Simulation summary

* monoclinic KBaBO<sub>3</sub> [C2/m, monoclinic]: SevenNet-0 (machine-learned potential) min. optical phonon freq. at Γ (imag. as negative) 48.23 1/cm
* trigonal In<sub>2</sub>GaN<sub>3</sub> [P-3m1, trigonal], uniaxially strained by +0.75% along [0001]: GGA-PBEsol mean atomic volume 11.6 Å^3/atom
* Sr6AsP3 [Cm]: GGA-PBEsol bulk elastic modulus 38 GPa
* cubic TiRhCuGa [F-43m, cubic]: LDA density of states within about 0.2 eV of the Fermi energy 0.804 states/eV per atom, average Fermi velocity 2.797 10⁵ m/s
* TiMo3CN3 [P3m1]: SevenNet-l3i5 (machine-learned potential) bulk elastic modulus 302 GPa
* TiCu2 [P6/mmm]: r²SCAN bulk resistivity at room temperature 22.5 uOhm cm
* Tl2MgGeS4 [I-42m]: PET-MAD-S 1.6 (machine-learned potential) heat of formation -0.81 eV atom⁻¹
* MgLi2SiTe4 [I-42m]: r²SCAN min. optical phonon freq. at Γ (imag. as negative) 51.06 1/cm
* rhombohedral Cd<sub>2</sub>Be<sub>2</sub>S<sub>3</sub>Se [R3m, rhombohedral], ε = -1.5% along [1-100], all other strain components zero: r²SCAN static relative permittivity 8.9
* rhombohedral SnGe<sub>4</sub> [R3m, rhombohedral], at p = 1.5 GPa: GGA-PBEsol (remark: without LO-TO splitting) highest optical phonon frequency at Γ 281 1/cm
* orthorhombic YAgSSe [Cmm2, orthorhombic], uniaxially strained by +0.75% along [010]: vdW-DF-cx elastic strain energy 0.346 meV atom⁻¹, σ (uniaxial, tension positive) 0.664 GPa
* orthorhombic Ti<sub>5</sub>Cu [Cmmm, orthorhombic]: HSE06 min. optical phonon freq. at Γ (imag. as negative) 112.6 1/cm
* cubic MgZnAl [F-43m, cubic]: PET-OMAD-S (machine-learned potential) heat of formation 0.03 eV atom⁻¹
* Pd5Sn7 [I4mm]: HSE03 calculated VBM–CBM gap 0.00 eV
* delafossite PdCoO2 [R-3m]: vdW-DF2 density of states within about 0.2 eV of the Fermi energy 0.237 states/eV per atom, average Fermi velocity 3.778 10⁵ m/s
* cubic perovskite SrFeO<sub>3</sub> [Pm-3m, cubic]: M06-SX calculated VBM–CBM gap 0.00 eV [observed: SrFeO3 (Pm-3m): band gap 0.0 eV (film, ellipsometry)]